Simulation summary

Calculations on CuAl2Sn2P5 in P1 with r2SCAN+rVV10 yield an enthalpy of formation of -0.34 eV/atom.
Calculations on CuFeInO4 in P2/m, #10 with r2SCAN+U+rVV10 yield an enthalpy of formation of -1.49 eV/atom.
Calculations on FeMo2O4 in Ima2, #46 with r2SCAN yield an enthalpy of formation of -1.67 eV/atom.
With r2SCAN+rVV10, we obtain for MnCo2As2 in I4/mmm, #139 an enthalpy of formation of -0.18 eV/atom.
Calculations on hexagonal close-packed Ru with r2SCAN yield an enthalpy of formation of 0.00 eV/atom.
In experiments on ZrTiO4 (Pbcn), the formation enthalpy is -2024.1 kJ/mol, or -3.4964 eV/atom (298 K). Calculations on ZrTiO4 in P2/c, #13 with r2SCAN yield an enthalpy of formation of -3.53 eV/atom.
Calculations on Cr5Nb2W2O18 in P42nm with r2SCAN+U yield an enthalpy of formation of -2.49 eV/atom.
With r2SCAN+rVV10, we obtain for GeSb6I2 in P-3m1, #164 an enthalpy of formation of -0.07 eV/atom.
Calculations on Cu6Zn9Te2 in P-4m2, #115 with r2SCAN+rVV10 yield an enthalpy of formation of -0.08 eV/atom.
Calculations on AgGeSiTe4 in P2/c, #13 with r2SCAN+rVV10 yield an enthalpy of formation of -0.05 eV/atom.
Calculations on Ti2P3NO13 in Cc, #9 with r2SCAN+U yield an enthalpy of formation of -2.46 eV/atom.
With r2SCAN, we obtain for Co6BeSi12 in C2/m, #12 an enthalpy of formation of -0.34 eV/atom.
With vdW-DF-cx, we obtain for GeReS3 in P1, #1 an enthalpy of formation of -0.47 eV/atom.
With r2SCAN, we obtain for Zr9C in P-3m1, #164 an enthalpy of formation of -0.20 eV/atom.
Experiment gives Lu2O3 (body-centred cubic, Ia-3) a formation enthalpy of -448.9 kcal/mol, or -3.893 eV/atom (298.15 K). With r2SCAN, we obtain for C-type Lu2O3 (no spin) an enthalpy of formation of -3.86 eV/atom.
Measurements on HfO2 (phase not stated) find a formation enthalpy of -1120 kJ/mol (298 K). Calculations on rutile HfO2 with r2SCAN yield an enthalpy of formation of -3.76 eV/atom.
With r2SCAN+rVV10, we obtain for Nb3S4 in Pnnm, #58 an enthalpy of formation of -1.28 eV/atom.
Calculations on FrWCl7 in P-1, #2 with r2SCAN yield an enthalpy of formation of -1.28 eV/atom.
Calculations on CoTi2WN5 in Pm, #6 (no spin) with r2SCAN yield an enthalpy of formation of -0.91 eV/atom.
Calculations on NiTi2NbN4 in Cm, #8 with r2SCAN yield an enthalpy of formation of -1.24 eV/atom.
Experiment gives LiMnO2 (I41/amd) a formation enthalpy of -836.3 kJ/mol. Calculations on tetragonal LiMnO2 in I4_1/amd, #141 with r2SCAN+U yield an enthalpy of formation of -2.16 eV/atom.
Calculations on PdHfO4 in P2/c, #13 with r2SCAN yield an enthalpy of formation of -2.03 eV/atom.
Calculations on CaTaWC in Cmcm, #63 with r2SCAN yield an enthalpy of formation of -0.27 eV/atom.
With r2SCAN+U, we obtain for PtAu2CrO6 in P4_1, #76 an enthalpy of formation of -0.90 eV/atom.